Calculations on HfTeH2 (R3m) with HSE06 yield a computed widest band gap in the vicinity of the Fermi level of 0.799 eV and a computed highest occupied to lowest unoccupied eigenvalue gap of 0.799 eV.
Calculations on As substituting for Si (site 4 of 4) in CoPd3Si4 (Pm) (1 in 16) with r2SCAN+rVV10+SOC yield a density of states within about 0.4 eV of the Fermi energy of 0.276 states/eV per atom.
Calculations on V substituting for Cu in Cu2HgSnTe4 (I-42m) (1 in 8) with r2SCAN+D3(BJ)-ATM (remark: doubtful: the moment doesn't fit the electron count, so bands are partly filled on this k-mesh) yield a total magnetization of the cell of 3.491 μB and a maximum local spin moment of 2.670 μB.
With HSE06, we obtain for cubic CuTeSe(001) (P213, No. 198) (9.4 Å film) (remark: doubtful: it includes the strain energy of another functional's geometry) a surface energy γ of 0.0 J/m².
With r²SCAN, we obtain for tetragonal CuZr2Hf(110) (P4/mmm, No. 123) (8.9 Å film) a density of states within about 0.2 eV of the Fermi energy of 1.191 states/eV per atom.
Calculations on tetragonal Ti5CN4(110) (I4/mmm, No. 139) (4.2 Å film) with r²SCAN yield a work function φ of 2.7 eV.
Calculations on orthorhombic Zn2Hg2CdSe5(010) (Imm2, No. 44) (8.3 Å film) with HISS yield an EA of 4.2 eV.
With optB86b-vdW, we obtain for rhombohedral ZrFe6Ge4(0001) (R-3m, No. 166) (19.7 Å film) (remark: not the ground state; doubtful: it includes the strain energy of another functional's geometry) a surface energy γ of 1.8 J/m².
Calculations on hexagonal GaAuHf4N2(11-20) (P-6m2, No. 187) (4.8 Å film) with HSE06 (remark: doubtful: it includes the strain energy of another functional's geometry) yield a surface energy γ of 2.0 J/m².
Calculations on a neutral I vacancy (V_I) (next to 1 I and 3 Sr) in triclinic SrI4 (P-1, No. 2) (30-atom cell, I-rich) with r2SCAN+D4 (remark: doubtful: it includes the strain energy of another functional's geometry) yield an E_form of 2.0 eV.
With HSE06, we obtain for neutral Ti on the Al site (Ti_Al) in tetragonal Al2AgTi (P4/mmm, No. 123) (32-atom cell, from the pure elements) (remark: doubtful: it includes the strain energy of another functional's geometry) an E_form of 0.7 eV.
With HSE06+D3, we obtain for an ultrathin sheet of orthorhombic BaSeS (Cmcm, No. 63) (3 layers) a cleaving energy of 0.3 J/m².
With GGA-PBEsol, we obtain for monoclinic RuTa2Si2(001) (C2/m, No. 12) (7.9 Å film) a surface energy γ of 2.8 J/m².
Calculations on Mg2Zn4Se4TeS (Cm) with r²SCAN yield an absorption edge at α = 10 μm⁻¹ of 3.502 eV, a reflectivity at 589 nm of 20.55 %, a RI at 589 nm of 2.658, an extinction coefficient κ (λ = 589 nm) of 0.015, a RI at 193 nm of 1.997 and an extinction coefficient κ (λ = 193 nm) of 1.949.
Calculations on a (10-11) thin film of Pt2B (about 10 Å thick) with r²SCAN yield a density of states within about 0.2 eV of the Fermi energy of 0.324 states/eV per atom.
With rVV10, we obtain for vanadium at the Ti position in 1T-TiS2 (1 in 9) a density of states within about 0.4 eV of the Fermi energy of 0.332 states/eV per atom, a degree of spin polarisation around E_F of 29.94 %, a total magnetization of the cell of 1.036 μB and a maximum local spin moment of 0.845 μB.
Calculations on a (100) film of IrSn4 (about 13 Å thick, with Pb for the outermost Sn) with optB86b-vdW (remark: doubtful) yield a density of states within about 0.2 eV of the Fermi energy of 0.572 states/eV per atom.
With HSE06, we obtain for the (11-20) surface of Cd3Zn2SSe4 (R3m) (8.3 Å film) a computed minimum direct band gap of 2.473 eV.
With r²SCAN, we obtain for Co at the Pd position (Co_Pd) in monoclinic Ni7Pd2Fe (P2/m, No. 10) (1 in 6) a substitution energy of -0.1 eV.
Calculations on the (10-10) surface of UPdIn (P-62m) (6.2 Å film) with r²SCAN yield a density of states within about 0.2 eV of the Fermi energy of 0.822 states/eV per atom, a degree of spin polarisation around E_F of 30.46 % and a maximum local spin moment of 2.884 μB.
Calculations on Nb at the Ba position (Nb_Ba) in rhombohedral TaBiBa2O6 (1 in 6) with r2SCANh yield a computed widest band gap in the vicinity of the Fermi level of 1.169 eV, a computed highest occupied to lowest unoccupied eigenvalue gap of 1.012 eV, a total magnetization of the cell of 1 μB and a maximum local spin moment of 0.149 μB. When TaBiBa2O6 (R-3) is measured, the band gap is 3.2 eV (film, 40 nm, optical absorption).
With MN12-SX, we obtain for Y5Sc3As8 (R-3m) a computed highest occupied to lowest unoccupied eigenvalue gap of 0.199 eV.
Calculations on a neutral Ba vacancy (V_Ba) in cubic RuZrBa2O6 (Fm-3m, No. 225) (30-atom cell) with PBEsol+DMFT yield a largest screened d-shell local moment in the paramagnetic phase of 2.427 μB and a largest unscreened (instantaneous) d-shell local moment of 2.731 μB.
Calculations on monoclinic NiCo3Ir (Cm, No. 8) with HSE06 yield a computed energy band gap of 0.0 eV.